Computed values

crystal	space group	case	functional	remark	result	lab value
ordered Ba₀.₅Sr₀.₅TiO₃	P4/mmm, tetragonal	-	DFT-PBE	-	calculated VBM–CBM gap 1.87 eV	Ba0.5Sr0.5TiO3 (alloy, Pm-3m): optical gap 3.05 eV (film, spin-coated at 5500 rpm on Si, annealed at 850 C, Tauc plot from reflectance)
AlCd₄CrO₇	P6₃/mmc, hexagonal	-	PBE+U	-	calculated E_g sampled on the k-grid (possibly larger than the full-zone gap, set to 0 when less than 0.1 eV) 0.12 eV	-
ordered GaSe₀.₇₅S₀.₂₅	Cm, monoclinic	-	PBEsol+D3	-	calculated VBM–CBM gap 1.05 eV	-
Hg2Zn2SeSTe2	P3m1	-3% uniaxial strain along [0001]	DFT-PBEsol	-	lattice constant a 4.306 Å; lattice constant c 13.53 Å; crystallographic density D_x 6.864 g/cm^3; average nearest-neighbor distance ⟨d_NN⟩ 2.489 Å; min. Se–1NN distance 2.418 Å; maximum first-shell Se–neighbour separation r_max 2.646 Å	-
CuGaSTe	Pm, monoclinic	-	DFT-PBE	-	average DOS within approximately ±0.2 eV of the Fermi level 0.693 states/eV per atom	-
TaSiC2	P3m1	P3m1 order with 12% unlike pairs	DFT-PBE	doubtful: the average over energy may be far from the value at the Fermi level itself, and can even change the other way	average DOS within approximately ±0.4 eV of the Fermi level 0.226 states/eV per atom	-
NiSi2	Fm-3m	-	PW91	-	V/N 13.5 Å³/atom	volume 13.17 Å³/atom (diffraction)
NaCuS	P4/nmm	-	PET-OMat-S (machine-learned potential)	-	lowest zone-center optical phonon frequency (negative if imaginary) 78.65 cm-1	-
ordered MoS₀.₅Se₁.₅	-	2D slab, uniaxial strain ε_yy = -1%, y in-plane and ⊥ shortest lattice vector	PBE+rVV10L	doubtful	electron affinity (EA) 3.73 eV	-
Pt3Se4Te2	-	sheet, +2% biaxial strain in its plane	DFT-PBEsol	-	average DOS within approximately ±0.2 eV of the Fermi level 0.293 states/eV per atom; E(ε) − E(0) 8.711 meV/atom; avg. in-plane σ_2D (tension > 0) 5.009 N/m	-
Fe₄LaSc	F4̄3m, cubic	-	DFT-PBE	-	net magnetization 1.13 μ_B/atom	-
MnS₂	Pa3̄, cubic	-	DFT-r2SCAN	doubtful: it includes the strain energy of another functional's geometry	ΔE_f -0.53 eV atom⁻¹	MnS2 (hauerite, Pa-3): formation enthalpy -223.8 kJ/mol (298 K)
NZr	P6₃/mmc, hexagonal	-	DFT-r2SCAN	doubtful	Fermi velocity averaged over the Fermi surface 6.228 10⁵ m/s	-
ordered Al₀.₅Ga₀.₅PS₄	C2, monoclinic	-	DFT-PBEsol	-	harmonic average of the effective mass of holes over crystal directions 0.692 m_e; Voigt–Reuss–Hill shear modulus 16.92 GPa; polycrystalline Young's modulus (Hill) 40.81 GPa; Voigt-Reuss-Hill Poisson ratio ν_VRH 0.206; longitudinal wave speed c_L in a polycrystal 4.157 km/s	-
CHfNV	P4/mmm, tetragonal	-	DFT-PBE	-	average DOS within approximately ±0.2 eV of the Fermi level 0.659 states/eV per atom	-
Ag₃AsCa₃PSb	P6̄, hexagonal	ε_biax = -1% in the (0001) plane	DFT-PBEsol	-	lattice constant a 7.086 Å; lattice constant c 4.339 Å; crystallographic density D_x 5.910 g/cm^3; average nearest-neighbor distance ⟨d_NN⟩ 2.770 Å; min. Sb–1NN distance 2.795 Å; maximum first-shell Sb–neighbour separation r_max 3.104 Å	-
α-Fe₂O₃	-	-	rigid-ion Morse (force field)	-	V/N 9.5 Å³/atom	volume 10.04 Å³/atom (diffraction)
NbSiC2	P63mc	-	DFT-PBE	-	crystallographic density D_x 4.836 g/cm^3; average nearest-neighbor distance ⟨d_NN⟩ 1.967 Å; lattice constant a 3.225 Å; lattice constant c 11.06 Å; mean Nb-site bond distance (CN = 4) 2.090 Å	-
Cr2PI	Pmn21	+2% uniaxial strain along [001]	SevenNet-l3i5 (machine-learned potential)	-	V/N 19.0 Å³/atom	-
ordered Re₃Sn₀.₅Ge₀.₅C	P4/mmm, tetragonal	-	RPBE	-	average DOS within approximately ±0.2 eV of the Fermi level 0.964 states/eV per atom	-
Ag₃AuI₄In₄N₄	C2, monoclinic	+1.2% [010] uniaxial strain	DFT-PBE	-	maximum first-shell Au–neighbour separation r_max 2.098 Å; average transverse strain -0.299 %	-
TaRuNiAl	P4mm	-	DFT-r2SCAN	-	V/N 13.9 Å³/atom	-
Fe₂O₆Se	P321, trigonal	-	PBE+U	-	V/N 10.4 Å³/atom	-
MoReSe₄	P6̄m2, hexagonal	P = 4.5 GPa	MS2	-	average DOS within approximately ±0.2 eV of the Fermi level 0.486 states/eV per atom	-
Ag₃Au₂In₃	Pmm2, orthorhombic	-4.5% [100] uniaxial strain	MACE-MPA-0 (machine-learned potential)	-	V/N 19.9 Å³/atom	-
Cu₂S	Pn3̄m, cubic	ε_biax = +3% in the (001) plane	DFT-r2SCAN	-	E(ε) − E(0) 1.379 meV/atom; direction-averaged in-plane stress σ_ip (positive for tension) 0.413 GPa	-
Pb2ZrSnO6	P4mm	+1% biaxial strain in the (110) plane	DFT-PBEsol	-	harmonic average of the effective mass of holes over crystal directions 0.992 m_e; E(ε) − E(0) 1.936 meV/atom; direction-averaged in-plane stress σ_ip (positive for tension) 2.440 GPa	-
ordered Ga₀.₇₅Al₀.₂₅As₀.₇₅Sb₀.₂₅	Cm, monoclinic	-	DFT-PBEsol	-	ΔE_f -0.27 eV atom⁻¹	-
LaLiP₂Pb	Pmmm, orthorhombic	-	DFT-PBE	-	calculated VBM–CBM gap 0.00 eV	-
Hf2SnO6	P-3m1	at 5 GPa	DFT-PBEsol	-	calculated VBM–CBM gap 2.82 eV	-
Al₂CuIr	P4/mmm, tetragonal	ε_biax = -2% in the (100) plane	DFT (LDA)	-	average DOS within approximately ±0.2 eV of the Fermi level 0.316 states/eV per atom	-
AuScSi	P6̄m2, hexagonal	-	DFT-r2SCAN	-	calculated VBM–CBM gap 0.00 eV	-